At the PBE+D3(BJ) level, ZnSiN2 (space group R3m) shows a volume per atom of 10.6 Å^3/atom.
According to PET-MAD-S 1.6 (machine-learned potential), SnSrSe2 (space group Imma) has a volume per atom of 29.2 Å^3/atom.
At the optB88-vdW level, ZrW3S4Se4 (space group P-6m2) (-1.2% isotropic strain within the (0001) plane) shows a volume per atom of 20.5 Å^3/atom.
At the GGA-PBE level, Au2Zr (space group I4/mmm) shows a volume per atom of 19.1 Å^3/atom.
At the CHGNet 0.3.0 (machine-learned potential) level, VInCa2O6 (space group P21/c) shows a volume per atom of 12.3 Å^3/atom.
According to GGA-PBEsol, gamma′-Ni4N (+0.5% isotropic strain within the (110) plane) has a volume per atom of 10.0 Å^3/atom.
At the GGA-PBE level, Ba2SnMnO6 (space group P4/mmm) (remark: not the ground state) shows a volume per atom of 13.4 Å^3/atom.
At the GGA-PBEsol level, SnPb (space group R-3m) (relaxed from R3m) shows a volume per atom of 30.1 Å^3/atom.
According to r2SCAN meta-GGA, PdPtSbI (space group P3m1) has a volume per atom of 23.1 Å^3/atom.
According to DFT-LDA, BiNaF4 (space group R-3m) has a volume per atom of 14.1 Å^3/atom.
At the GGA-PBE level, Ag2PdO2 (space group Immm) (at 2 GPa) shows a volume per atom of 13.9 Å^3/atom. In the lab, Ag2PdO2 (Immm) at ambient pressure shows a volume of 13.56 Å³/atom (diffraction).
According to MACE-MPA-0 (machine-learned potential), Ga2AlP3 (space group P3m1) has a volume per atom of 20.9 Å^3/atom.